Ag2SiO3 (space group P212121) by HSE06 -> calculated band gap 2.02 eV
orthorhombic CuPtMo<sub>2</sub>S<sub>6</sub> (space group C222<sub>1</sub>, No. 20) by r²SCAN+rVV10 -> calculated band gap 0.00 eV
trigonal Sr<sub>3</sub>Er<sub>2</sub>Ru<sub>12</sub>O<sub>36</sub> (space group P-3m1, No. 164) by HSE06 (remark: 4f levels left out) -> calculated band gap 2.22 eV
triclinic Na<sub>2</sub>Ni<sub>3</sub>Mn<sub>2</sub>Sn<sub>2</sub>O<sub>10</sub> (space group P-1, No. 2) by PBE0 -> calculated band gap 3.99 eV
Bi4Tc3O12 (space group Aea2) by HSE06 -> calculated band gap 2.41 eV
orthorhombic CaTi<sub>2</sub>O<sub>4</sub> (space group Cmcm, No. 63) by HSE06 -> calculated band gap 2.02 eV
monoclinic scandium orthovanadate (space group P2<sub>1</sub>/c, No. 14) by HSE06 -> calculated band gap 4.70 eV [experimental value: ScVO4 (I41/amd): optical gap = 3.49 eV (77 K, lowest band of the luminescence excitation spectrum)]
trigonal Ga<sub>2</sub>TaO<sub>5</sub> (space group P-3m1, No. 164) by r2SCAN -> calculated band gap 0.00 eV
monoclinic CaTa<sub>2</sub>S<sub>6</sub> (space group P2<sub>1</sub>/c, No. 14), no spin by r2SCAN -> calculated band gap 0.92 eV
orthorhombic Ba<sub>2</sub>Sr<sub>3</sub>(BO<sub>3</sub>)<sub>3</sub>Cl (space group C222<sub>1</sub>, No. 20) by DD-RSH-CAM with spin-orbit coupling -> calculated band gap 7.68 eV
tetragonal ZrCO<sub>4</sub> (space group I-42m, No. 121) by r²SCAN+rVV10 -> calculated band gap 3.17 eV
triclinic Sc<sub>2</sub>MoO<sub>5</sub> (space group P-1, No. 2) by r2SCAN -> calculated band gap 0.53 eV
cubic ordered Mg<sub>0.25</sub>Zn<sub>0.75</sub>CoNi<sub>2</sub> (space group Pm-3m, No. 221) by r2SCAN -> calculated band gap 0.00 eV
hexagonal K<sub>18</sub>SbP<sub>5</sub> (space group P-6m2, No. 187) by HSE06 -> calculated band gap 0.82 eV
rhombohedral Cr<sub>2</sub>ReC (space group R-3m, No. 166), no spin by r2SCAN -> calculated band gap 0.00 eV
monoclinic ordered Ba<sub>0.6</sub>Ca<sub>0.4</sub>O (space group C2/m, No. 12) by r2SCAN -> calculated band gap 2.97 eV
orthorhombic Cs<sub>3</sub>Na<sub>2</sub>Tl<sub>4</sub>Sn<sub>2</sub> (space group Immm, No. 71) by r2SCAN -> calculated band gap 0.65 eV
triclinic AuPS<sub>4</sub> (space group P-1, No. 2) by DD-RSH-CAM with spin-orbit coupling -> calculated band gap 2.32 eV
orthorhombic IrWO<sub>5</sub> (space group Pnna, No. 52) by r²SCAN+rVV10 -> calculated band gap 0.00 eV
monoclinic BaGe<sub>2</sub>VO<sub>6</sub> (space group C2/c, No. 15) by r²SCAN+U -> calculated band gap 1.15 eV
tetragonal BaCo<sub>4</sub>Pt<sub>2</sub> (space group P4<sub>2</sub>/mnm, No. 136) by r2SCAN -> calculated band gap 0.00 eV
triclinic Ga<sub>2</sub>SiS<sub>5</sub> (space group P1, No. 1) by r²SCAN+rVV10 -> calculated band gap 2.48 eV
Sr3NiPd8 (space group R3m) by r2SCAN -> calculated band gap 0.00 eV
Ag4ZnS3 (space group P1) by r²SCAN+rVV10 -> calculated band gap 0.82 eV